Task: estimate the B3LYP result for B1 lead(II) selenide.
Answer: ε_∞ 14.6
Experimentally, it has an electronic permittivity of 22.9 (298 K).

Task: estimate the r2SCAN meta-GGA result for Ba5Nb4O15 [P-3m1] (on the r2SCAN+D4 structure).
Answer: ε_∞ 4.65

Q: What does HSEsol give for gadolinium calcium oxyborate (Ca4GdO(BO3)3) [Cm, #8]?
A: The ε_∞ is 2.95.

Task: estimate the DFT (PBE) result for wolframite-type manganese(II) tungstate.
Answer: ε_∞ 7.66
When it is measured, the electronic permittivity is 6.25 (monoclinic wolframite-type, single crystal, along c, 10 K, polarized infrared reflectivity).

Task: estimate the BLYP result for diopside (calcium magnesium metasilicate) [C2/c, #15].
Answer: ε_∞ 2.92

Task: estimate the revPBE+D3 result for diamond (carbon).
Answer: ε_∞ 5.85
As measured, C (Fd-3m) has an electronic permittivity of 5.7 (diamond, square of refractive index).

Q: What does DFT (PBEsol) give for calcite calcium carbonate [R-3c, #167]?
A: The ε_∞ is 2.80.
Measurements on CaCO3 (R-3c) find an electronic permittivity of 2.63 (in the basal plane, infrared reflectance).

Task: estimate the r2SCAN meta-GGA result for ceria (cerium dioxide) [Fm-3m, #225] (geometry optimized at the r²SCAN-D4 level).
Answer: ε_∞ 6.91
In experiments on it, the electronic permittivity is 5.31 (single crystal, transmissivity and reflectivity).

Task: estimate the HSE06 hybrid DFT result for rutile-type manganese difluoride (after r2SCAN+rVV10 structural relaxation) (remark: on the structure from r²SCAN+rVV10).
Answer: ε_∞ 2.30
Experiment gives it an electronic permittivity of 2.25 (rutile, single crystal, along c, infrared reflectivity).

Q: What does revPBE+D3 give for distorted inverse spinel lithium copper vanadate?
A: The ε_∞ is 6.94.

Q: What does PBEsol+U give for Cr2O3 [R-3c] (remark: on the crystal relaxed again in that, with a U of 2.8 eV on Cr)?
A: The ε_∞ is 6.67.
In the lab, Cr2O3 (R-3c) shows an electronic permittivity of 6.5 (square of refractive index).

Q: What does r²SCANh give for zinc tungstate (ZnWO4) [P2/c, #13]?
A: The ε_∞ is 4.60.

Task: estimate the r²SCAN0 result for BaHo2ZnO5 [Pnma].
Answer: ε_∞ 3.83

Q: What does BLYP give for rhombohedral neodymium aluminate?
A: The ε_∞ is 4.43.

Q: What does PBE0 give for CoTiO3 [R-3]?
A: The ε_∞ is 5.08.
As measured, it has an electronic permittivity of 5.18 (ilmenite, single crystal, in the basal plane, 300 K, far-infrared reflectivity fit).

Task: estimate the revPBE+D3 result for lithium zinc phosphate (LiZnPO4) [Cc, #9].
Answer: ε_∞ 2.71

Task: estimate the DFT (PBEsol) result for parascandolaite (potassium magnesium trifluoride).
Answer: ε_∞ 2.12
Measurements on it find an electronic permittivity of 1.85 (single crystal, infrared reflectivity at room temperature).

Q: What does HSE06+D3 give for CdO [Fm-3m]?
A: The ε_∞ is 5.11.
When it is measured, the electronic permittivity is 5.4.

Q: What does BLYP give for 1T-zirconium(IV) sulfide [P-3m1, #164] (remark: it relaxed far from the starting structure)?
A: The ε_∞ is 4.62.
Measurements on it find an electronic permittivity of 9.23 (in the basal plane, infrared reflectivity).

Q: What does r2SCAN meta-GGA give for alpha-germanium monosulfide (geometry optimized at the r²SCAN-D4 level)?
A: The ε_∞ is 10.3.
In experiments on it, the electronic permittivity is 14.8 (along c).

Task: estimate the DFT (PBEsol) result for beta-gallium(III) oxide [C2/m, #12] (r2SCAN-optimized structure) (remark: on the structure from r²SCAN).
Answer: ε_∞ 4.16
Experiment gives it an electronic permittivity of 3.57 (β).

Task: estimate the HSE06 hybrid DFT result for BaEu2ZnO5 [Pnma].
Answer: ε_∞ 4.19

Q: What does HSE06 hybrid DFT give for nickel(II) tungstate (NiWO4) [P2/c, #13] (DFT+U geometry obtained with the r2SCAN functional) (remark: on the structure from r²SCAN+U)?
A: The ε_∞ is 4.94.

Task: estimate the HSEsol result for cristobalite-type boron phosphate [I-4, #82].
Answer: ε_∞ 2.48
Experiment gives it an electronic permittivity of 2.7 (tetragonal I-4, single crystal, in the basal plane, 300 K, FTIR reflectivity).